Calculated properties

* rhombohedral Cu3VSe2Te2 [R3m, No. 160]: PBEsol0 theoretical bandgap 2.08 eV
* orthorhombic La2YBiO4Te2 [Amm2, No. 38], -2% strain applied along the [010] axis: r²SCAN volume 20.9 Å³ per atom
* KNiO6I [P312]: GGA-PBEsol E_form -0.88 eV per atom
* tetragonal Ba2Cu2AsSbF2 [P4mm, No. 99]: r²SCAN E_form -1.89 eV per atom
* tetragonal NiAuIn4 [P4/mmm, No. 123]: r²SCAN volume 21.5 Å³ per atom
* CH4N2Se [P4/nmm], at 1 GPa: rev-vdW-DF2 theoretical smallest direct gap 3.541 eV
* orthorhombic InGaAlN3 [Pmm2, No. 25], ordered, space group Pmm2, 60% unlike pairs: MACE-MPA-0 (machine-learned potential) volume 12.5 Å³ per atom
* orthorhombic Co2Sn3Pb [Fmm2, No. 42]: PBEsol+DMFT largest persistent d-electron local moment in the paramagnet 0.227 μB, largest instantaneous d-electron local moment 1.412 μB, mass enhancement m*/m 1.407
* rhombohedral CsLuCl2Br2 [R3m, No. 160], 1 GPa: rev-vdW-DF2 theoretical bandgap 4.25 eV
* monoclinic AgVO3 (silver metavanadate) [C2/m, No. 12]: GGA-PBEsol volume 14.2 Å³ per atom [experiment: AgVO3 (C2/c): volume = 14.08 Å³/atom (diffraction)]
* orthorhombic Ba2RhPdSn4 [Amm2, No. 38], biaxially strained by +3% in the (100) plane: AM05 (remark: doubtful: the k-mesh, or the interpolation on it, may be too coarse) density of states N(E) averaged over approximately E_F ± 0.2 eV 0.483 states/eV per atom
* monoclinic ZrHfSe2Te2 [P2/m, No. 10], +3% strain applied along the [100] axis: r2SCAN+rVV10+SOC E_strain 2.241 meV per atom, uniaxial stress (+ tensile, − compressive) 0.781 GPa
* monoclinic C4O6 [P2_1/c, No. 14]: rVV10 avg. 1NN shell distance (O site) 1.352 Å
* trigonal Sn4TeS7 [P3m1, No. 156], biaxially strained by +1.5% in the (0001) plane: rVV10 volume 25.3 Å³ per atom
* orthorhombic Ni2Rh2Al5Si3 [Fmm2, No. 42]: r²SCAN volume 14.9 Å³ per atom
* triclinic CaAg2PbSSe3 [P1, No. 1]: GGA-PBEsol volume 24.4 Å³ per atom
* Nb3Ga2 [P4/mbm]: r²SCAN density of states N(E) averaged over approximately E_F ± 0.2 eV 0.378 states/eV per atom
* orthorhombic Ba3Si2Ge2 [Immm, No. 71]: HSE lowest zone-center optical phonon frequency (negative if imaginary) -49.68 cm⁻¹
* cubic Li2BeSn [F-43m, No. 216]: SevenNet-0 (machine-learned potential) polycrystalline P-wave velocity 4.609 km s⁻¹, aggregate shear-wave velocity V_S 1.865 km s⁻¹, elastic Debye temperature θ_D 255.9 K
* hexagonal PtSSe [P6_3mc, No. 186]: HSE06@PBE theoretical bandgap 0.86 eV
* tetragonal Ca5Pb4Al [P4/mmm, No. 123], 1 GPa: LDA volume 26.1 Å³ per atom
* BaV4O9 [Pmmn]: CHGNet 0.3.0 (machine-learned potential) VRH shear modulus G 31.45 GPa, Young's modulus (Voigt–Reuss–Hill average) 83.89 GPa, ν_VRH 0.334, polycrystalline P-wave velocity 5.253 km s⁻¹, aggregate shear-wave velocity V_S 2.624 km s⁻¹, elastic Debye temperature θ_D 376.7 K
* ZrSnPtS6 [P3m1], +1% biaxial strain in the (0001) plane: HSE06+D3 electron effective mass m* 0.62 mₑ
* monoclinic K4AuCuAsP [Cm, No. 8]: HSE electron effective mass m* 0.41 mₑ
* cubic CoPt7 [Fm-3m, No. 225], FM state: PBEsol+SOC density of states N(E) averaged over approximately E_F ± 0.4 eV 1.330 states/eV per atom, maximum atom-resolved spin moment 2.034 μB, maximum magnitude of the site-projected orbital moment 0.055 μB
* tetragonal AuGaSe2 [P4_2/m, No. 84]: GGA-PBEsol direction-averaged hole mass m_h (harmonic mean) 0.617 mₑ, optical transition energy (median) 5.056 eV
* antiperovskite Ca3SnO [Pm-3m], at 2 GPa: r2SCAN50 theoretical bandgap 2.37 eV
* monoclinic Sn3F8 (tritin octafluoride) [P2_1/c, No. 14]: LDA theoretical bandgap 3.17 eV
* orthorhombic B6NP5 [Pmm2, No. 25], +3% (001) biaxial strain, out-of-plane dimension fixed: DD-RSH-CAM theoretical smallest direct gap 1.657 eV, optical transition energy (median) 6.970 eV
* tetragonal Sc5Pt4Sn [P4/mmm, No. 123], +0.8% strain applied along the [100] axis: LDA (VWN) density of states N(E) averaged over approximately E_F ± 0.2 eV 0.667 states/eV per atom
* orthorhombic tantalum(V) nitride, +2.25% [001]/[010] shear strain: r²SCAN direction-averaged hole mass m_h (harmonic mean) 0.559 mₑ, E_strain 2.529 meV per atom, τ_shear 2.800 GPa
* rhombohedral Sc2AlCo3 [R-3m, No. 166]: SevenNet-l3i5 (machine-learned potential) VRH shear modulus G 36.84 GPa, Young's modulus (Voigt–Reuss–Hill average) 100.8 GPa, C11 198.3 GPa, C12 102.3 GPa, C13 93.15 GPa, C33 175.1 GPa